r²SCAN run on cubic thorium oxide, -2.25% axial strain along [111] at fixed cross-section finished: computed band gap = 4.93 eV; vs experiment: unstrained ThO2 (fluorite (cubic), Fm-3m): band gap 5.4 eV (single crystal, spectroscopic ellipsometry)
PBEsol run on ordered In₀.₂Ga₀.₈P in I4̄m2 finished: bulk modulus B0 = 81 GPa
PBEsol run on InGa3As4 in Amm2 (remark: without LO-TO splitting) finished: highest-frequency Γ mode without LO–TO splitting = 252 cm⁻¹
HSE06 run on PbSi₄C in Imm2 finished: N(E) within ~0.2 eV of EF = 0.253 states/eV per atom
r²SCAN run on TaMn₂S₆ in C2/m finished: N(E) within ~0.4 eV of EF = 0.433 states/eV per atom, spin polarisation in the vicinity of the Fermi level = -22.75 %, largest on-site spin moment = 2.835 Bohr magnetons
PBEsol run on BaNb2O6 in C2/m finished: Debye temperature (elastic) = 380.2 K
PBEsol run on TaZn₃ in P4/mmm finished: intrinsic resistivity at 300 K = 11.6 μΩ·cm
r²SCAN run on Ti₃Ru₂Ga in P4/mmm finished: density = 7.788 g cm⁻³, average nearest-neighbor distance = 2.655 Å, unit cell dimension a = 3.101 Å, lattice parameter c = 9.211 Å, Ru-site bond length averaged over the 8 nearest neighbours = 2.652 Å